DFT results

r²SCAN+rVV10 gives In3AsP2 (space group Cc) a bulk modulus of 67 GPa.
r²SCAN gives LiY7Ir16O48 (space group P31m) a bulk modulus of 145 GPa.
r²SCAN predicts that TaWC2 (space group P63/mmc) has a bulk modulus of 363 GPa.
r²SCAN predicts that Mg2Sc2NaB6 (space group P-6m2) has a bulk modulus of 93 GPa.
r²SCAN+rVV10 gives BiRh2Sb (space group P2_1/m) a bulk modulus of 137 GPa.
r²SCAN gives AgLiSiS3 (space group C222_1) a bulk modulus of 50 GPa.
LDA predicts that HfPt5Sn (space group P4/mmm) has a bulk modulus of 219 GPa.
r²SCAN+rVV10 predicts that MgCaAsI (space group R-3m) has a bulk modulus of 27 GPa.
r²SCAN gives Pd3Fe (space group P4/mmm) a bulk modulus of 180 GPa. In experiments on Pd3Fe (atomically ordered cubic (Cu3Au type), Pm-3m), the bulk modulus is 188 GPa (single crystal, high-pressure single-crystal neutron diffraction).
r²SCAN predicts that Ti2GeO6 (space group P321) has a bulk modulus of 226 GPa.
r²SCAN predicts that antiperovskite La3InO (space group Pm-3m) has a bulk modulus of 70 GPa.
r²SCAN+rVV10 gives In2ScTl3Se6 (space group P-3m1) a bulk modulus of 50 GPa.
r²SCAN predicts that rock-salt barium oxide has a bulk modulus of 76 GPa. Experimentally, it has a bulk modulus of 72 GPa (adiabatic).
r²SCAN predicts that Ti6Sc3C8 (space group P-31m) has a bulk modulus of 192 GPa.
r²SCAN predicts that PbSnNb2S4 (space group P3m1) has a bulk modulus of 49 GPa.
r²SCAN gives Ga2PdHo (space group Cmcm) a bulk modulus of 110 GPa.
r²SCAN gives calcium thorium phosphate (space group I-4m2) a bulk modulus of 135 GPa.
r²SCAN predicts that Cu2Si2As2SeS (space group Pm) has a bulk modulus of 81 GPa.
r²SCAN gives Cu2IrLa4Si3HI (space group P3m1) a bulk modulus of 72 GPa.
r²SCAN predicts that lithium manganese phosphate (space group Cmcm) has a bulk modulus of 113 GPa.
r²SCAN predicts that Nb4P2N3 (space group P-3m1) has a bulk modulus of 249 GPa.
r²SCAN gives VNi (space group P4/mmm) a bulk modulus of 225 GPa.
r²SCAN gives Sc3CSe2 (space group P-3m1) a bulk modulus of 105 GPa.
r²SCAN gives MgLi2O2 (space group Ibca) a bulk modulus of 89 GPa.